First-principles data

r²SCAN predicts that Zr₃TaFe₈ intermetallic [R3m, rhombohedral] has a formation energy of -0.15 eV per atom.

r2SCAN+rVV10, without spin-orbit coupling, averaged at 300 K, over all directions predicts that CuAlTeS [Cc, monoclinic] has a mean hole effective mass m_h* of 0.57 m0.

r²SCAN gives YSc₂Mg₂ intermetallic [Cmcm, orthorhombic] (remark: the magnetic order is undecided) a largest local moment of 0.29 μ_B, a volume magnetization μ_0M of 0.12 T, an absolute DOS spin polarization at E_F of 6 % and an energy of the lowest non-ferromagnetic order relative to the ferromagnetic state of 0.0 meV per magnetic atom.

r2SCAN+rVV10 predicts that PrPt5 [P6/mmm] has a B_0 of 208 GPa.

DD-r2SCANH with spin-orbit coupling predicts that Cu₂Al₂TeSe₃ [C2, monoclinic] has a smallest vertical gap relative to the band gap E_g, both from DD-r2SCANH of 0.00 eV.

RPBE gives the (11-21) surface of BaPd2Zn3 [P6/mmm] an E_ad of H using RPBE of -0.05 eV.

r2SCAN+rVV10 predicts that a LiTeBr₄(11̄0) slab [P1̄, triclinic] has a surface energy of 0.19 J/m².

r²SCAN predicts that a neutral vacant Si site in E-type Gd₂Si₂O₇ [Pnma, orthorhombic] has a total magnetic moment change ΔM upon vacancy formation of 0.00 μ_B.

r2SCAN+U predicts that neodymium iron oxide (NdFeO₃) [Pnma, orthorhombic] has a formation energy of -2.81 eV per atom. When NdFeO3 (Pnma) is measured, the formation enthalpy is -1362 kJ/mol (298.15 K).

r²SCAN predicts that yttrium aluminum silicide (Y₂AlSi₂) [Immm, orthorhombic] has a formation energy E_f of the most favorable swap defect between two different elements of 1.18 eV.

RPBE gives the (112) surface of TaGa3 [I4/mmm] (remark: on (112), next to Ta) an activation barrier E_a for H₂(ads) dissociation calculated with the RPBE functional of 0.16 eV, an E_TS for H₂ dissociation in RPBE of -0.41 eV and a dissociative chemisorption energy of H₂ with fragments on neighbouring sites at the RPBE level of -0.57 eV.

r²SCAN gives the (031) facet of ZrFeIr intermetallic [Imma, orthorhombic] a surface energy of 2.59 J/m².